First-principles data

ordered Mg₀.₂₅Cd₀.₅Zn₀.₂₅S (space group #156)
functional: PBE
calculated min. direct gap: 1.577 eV

aluminum monoxycarbide (space group #187), (112̄0) slab, t_film = 10.4 Å
functional: HSE06@PBE
ionization potential (IP): 5.88 eV

Al₂InGa₃Sb₆ (space group #157)
functional: PBEsol
ρ: 5.166 g cm⁻³
average nearest-neighbor distance: 2.665 Å
lattice parameter a: 7.561 Å
unit-cell parameter c: 7.197 Å
average distance from In to its 4 nearest neighbors: 2.801 Å
average distance from Al to its 4 nearest neighbors: 2.652 Å

zincblende Si₀.₅Ge₀.₅, (110) slab, d_slab = 7.9 Å, hydrogen termination
functional: PBE
distance between the slab's top and bottom atomic planes, not counting H: 5.883 Å
shortest distance between non-H atoms: 2.410 Å

zirconium orthosilicate (space group #5)
functional: rigid-ion Morse (force field)
V/N: 24.4 Å^3/atom
lab value: ZrSiO4 (I41/amd): volume = 10.94 Å³/atom (diffraction)

L12 Pt₃In
functional: PBEsol
DOS near E_F (about ±0.4 eV): 0.659 states/eV per atom

manganese bismuth (space group #194), (112̄0) slab, t_film = 8.4 Å
functional: PBEsol
net magnetization: 1.78 μB per atom

BiInSe₃ (space group #160), isolated sheet, 2-layer stack
functional: LDA
hole effective mass m_h* harmonically averaged over directions: 0.452 m_0

Al5PAs4 (space group I-4), neutral As-on-Al antisite (next to 3 As and 1 P), 30-atom cell, from the pure elements
functional: PBE
remark: doubtful: it includes the strain energy of another functional's geometry
formation energy E_f: 2.39 eV

tantalum disilicide (space group #153), Ge(Si) center, site fraction 1/18
functional: PBEsol
energy of substitution: 0.47 eV

NaCuZn₂H₆ (space group #225)
functional: PET-OMat-S (machine-learned potential)
highest Gamma-point phonon wavenumber of the calculated cell: 1542 cm-1

Ni₂Cu₃ (space group #166), Pt(Ni) center, Pt doping level: 7.14%
functional: PBEsol
DOS near E_F (about ±0.4 eV): 0.847 states/eV per atom